LDA (VWN) run on La2Rh in R-3m finished: density of states within about 0.2 eV of the Fermi level = 1.119 states/eV per atom, mean Fermi velocity = 3.242 10⁵ m/s
GGA-PBEsol run on trigonal Sn3Ge4C in P3m1, uniaxial [0001] strain of -1% finished: volume = 23.7 Å³ per atom
SevenNet-0 (machine-learned potential) run on HfZrMoAu in P4mm (remark: doubtful: it relaxed to a cell whose proportions differ from the given one's by over 8%) finished: lowest optical phonon at the zone centre (negative if imaginary) = 69.05 cm⁻¹
SevenNet-0 (machine-learned potential) run on tetragonal Sr2CaMg3 in P4/mmm (remark: without LO-TO splitting) finished: top optical phonon = 159 cm⁻¹
GFN1-xTB (tight binding) run on orthorhombic Al4NAs3 in Pmm2 finished: volume = 18.6 Å³ per atom
r²SCAN run on tetragonal MgAgZn2Se4 in I-42m finished: energy of formation = -0.72 eV per atom
GGA-PBEsol run on orthorhombic AlCu in Cmcm finished: volume = 13.3 Å³ per atom [experiment: AlCu (C2/m): volume = 14.03 Å³/atom (diffraction)]
r²SCAN run on tetragonal Pb5C3Ge2 in I-4m2 finished: volume = 23.6 Å³ per atom
HSE run on tetragonal Cu2AuZn3 in P4/mmm finished: energy of formation = -0.16 eV per atom
HSE run on triclinic MgZn2In2Se6 in P1, +1% (100) biaxial strain finished: longest distance from Zn to its first shell of neighbours = 2.562 Å, strain normal to the (100) plane = -0.780 %
AM05+SOC run on hexagonal ZrCdCu in P-6m2 finished: calculated band gap = 0.00 eV
rVV10 run on Hf2ZrSnSe2S6 in Cm finished: volume = 24.0 Å³ per atom
LDA run on orthorhombic MgZn3O2S2 in Pmm2 (remark: doubtful: the cell and its end members may not have kept one structure) finished: energy of mixing from Mg2OS and Zn2OS in the Pmmn structure = -45.49 meV/atom
LDA run on tetragonal V2Pd5Pt in I4/mmm (remark: not the ground state; doubtful: it includes the strain energy of another functional's geometry) finished: energy of formation = -0.25 eV per atom
GGA-PBEsol run on orthorhombic Au2In2B in Immm finished: energy of formation = 0.30 eV per atom
r²SCAN run on SrSe in P63/mmc finished: volume = 31.3 Å³ per atom [experiment: SrSe (Fm-3m): volume = 30.23 Å³/atom (diffraction)]
HISS run on hexagonal BaZnGe in P6_3/mmc (remark: without LO-TO splitting) finished: top optical phonon = 197 cm⁻¹
GGA-PBEsol run on LiYTeSe in R3m finished: static permittivity = 19.3
GGA-PBEsol run on tetragonal Ta2Zr2GeSi in P4mm (remark: without LO-TO splitting) finished: top optical phonon = 380 cm⁻¹
HSE run on LiAuH2 in R-3m, +3% uniaxial strain along [0001], other dimensions held finished: calculated smallest direct gap = 1.156 eV
rMS-RPBEl run on tetragonal K2Ca2BiAs in P4mm finished: volume = 39.6 Å³ per atom
GGA-PBEsol run on trigonal SrZn2P2 in P-3m1 finished: calculated band gap = 0.71 eV [experiment: optical gap = 1.7 eV (an indirect gap, at an unstated temperature, from a diffuse-reflectance Tauc plot, on a powder)]
AM05 run on rhombohedral VWO2 in R-3m finished: volume = 10.4 Å³ per atom
r²SCAN run on hexagonal YZnAs in P-6m2 finished: density = 6.364 g/cm³, mean distance to the nearest neighbour = 2.653 Å, lattice constant a = 4.193 Å, lattice constant c = 3.928 Å, mean distance from the Zn site to its 3 nearest neighbours = 2.421 Å
r²SCAN run on rhombohedral Ca2BiSbO6 in R3 finished: mean electronic relative permittivity = 4.464, long-wavelength refractive index (mean over directions) = 2.113, birefringence (extraordinary less ordinary index) = -0.010
r²SCAN run on orthorhombic Mg2CdTi3Ru3Ir3 in Imm2 finished: density = 11.07 g/cm³, mean distance to the nearest neighbour = 2.653 Å, lattice constant a = 4.364 Å, lattice constant b = 13.11 Å, lattice constant c = 6.213 Å, mean distance from Mg to its 8 nearest neighbours = 2.660 Å
LDA run on rhombohedral Na2CaPbCl6 in R3 finished: mean electron mass = 1.47 electron masses
r2SCAN+D3(BJ) run on orthorhombic Y2Rh2In in Immm finished: density of states within about 0.2 eV of the Fermi level = 0.573 states/eV per atom
GGA-PBEsol run on Cd3S2Te in Imm2 finished: calculated smallest direct gap = 0.473 eV
GGA-PBEsol run on rhombohedral In4GaAs2P3 in R3m finished: volume = 25.4 Å³ per atom
r²SCAN run on zinc-blende SiGe in F-43m, -1.2% (110) biaxial strain finished: volume = 20.9 Å³ per atom
PET-OMat-S (machine-learned potential) run on orthorhombic Ta2SiGe in Cmmm finished: volume = 16.5 Å³ per atom